Simulation summary

We ran GW (G0W0 from r²SCAN) on Ba$_4$SrO$_5$ (I4/m, tetragonal) and found that its computed band gap is 4.04 eV.
We ran r2SCAN on Hf4IrPd3 (Pm) and found that its computed band gap is 0.00 eV.
When La6As5P (C2/m) is calculated with r²SCAN+rVV10, the computed band gap is 0.00 eV.
We ran HSE06 on Eu$_2$SI$_2$ (R$\bar{3}$m, rhombohedral) and found that its computed band gap is 1.59 eV.
When Ca$_4$MgZn$_3$ (R$\bar{3}$m, rhombohedral) is calculated with r2SCAN, the computed band gap is 0.00 eV.
When V$_2$O$_3$F$_3$ (P1, triclinic) is calculated with HSE06, the computed band gap is 2.96 eV.
We ran r2SCAN on La3CuGa3 (C2/m) and found that its computed band gap is 0.00 eV.
We ran r2SCAN on SrSc4 (I4/mmm) and found that its computed band gap is 0.00 eV.
We ran HSE06 on Zn$_3$V$_2$O$_8$ (Cmce, orthorhombic) and found that its computed band gap is 4.33 eV. When Zn3V2O8 (Cmce) is measured, the band gap is 2.96 eV (powder, UV-vis absorption edge with integrating sphere).
We ran HSE06 on C$_{15}$H$_{13}$NO$_5$S (P$\bar{1}$, triclinic) and found that its computed band gap is 2.35 eV.
When TaNiRuIr (Pmmm, orthorhombic) is calculated with r2SCAN, the computed band gap is 0.00 eV.
We ran HSE06 on AgCrTiS4 (I212121) and found that its computed band gap is 0.68 eV.
When BaTbMn2O6 (Cmmm) is calculated with HSE06 (remark: 4f levels left out), the computed band gap is 0.00 eV.
When Na$_3$LiMn$_2$O$_6$ (C2/m, monoclinic) is calculated with HSE06, the computed band gap is 3.66 eV.
When TlCaFe$_2$Br$_8$ (P1, triclinic) is calculated with HSE06, the computed band gap is 1.46 eV.
When CaSn(PO4)2 (C2/c) is calculated with HSE06, the computed band gap is 5.63 eV.
We ran HSE06 on AcCrO4F (C2/m) and found that its computed band gap is 4.08 eV.
When Rb$_4$Pa$_3$PuS$_{12}$ (Im$\bar{3}$m, cubic) is calculated with r²SCAN+rVV10, the computed band gap is 0.21 eV.
When CoP (Pnma) is calculated with HSE06, the computed band gap is 0.00 eV.
We ran HSE06 on Na$_6$U$_2$Mo$_4$O$_{21}$ (P$\bar{1}$, triclinic) and found that its computed band gap is 4.09 eV.
We ran r2SCAN on Ba2ZnSi (Amm2) and found that its computed band gap is 0.00 eV.
When Ag$_2$CmO$_4$ (C2/c, monoclinic) is calculated with HSE06, the computed band gap is 1.20 eV.
We ran HSE06 on KSe$_2$Br$_4$ (P1, triclinic) and found that its computed band gap is 2.59 eV.
We ran r²SCAN+rVV10 on LaAg$_3$Se$_3$ (R$\bar{3}$, rhombohedral) and found that its computed band gap is 1.33 eV.
We ran GW (G0W0 from r²SCAN) on cubic K$_2$ReCl$_6$ and found that its computed band gap is 3.43 eV.
We ran HSE06 on CdRuTeO$_6$ (P$\bar{3}$1c, trigonal) and found that its computed band gap is 1.82 eV.
We ran r2SCAN on Hf6C (P-31m) and found that its computed band gap is 0.00 eV.
When CsPdCl$_3$ (Ibam, orthorhombic) is calculated with HSE06, the computed band gap is 3.07 eV.
When Ba$_3$CaNp$_2$O$_9$ (C2/m, monoclinic) is calculated with HSE06, the computed band gap is 3.02 eV.
When CaBiRuO$_6$ (P$\bar{3}$1c, trigonal) is calculated with HSE06, the computed band gap is 2.03 eV.
When cubic TmNi4In (F-43m, No. 216) is calculated with r2SCAN (remark: 4f levels left out), the computed band gap is 0.00 eV.
When C$_2$H$_2$AgClN$_2$S$_2$ (P2$_1$2$_1$2$_1$, orthorhombic) is calculated with HSE06, the computed band gap is 3.51 eV.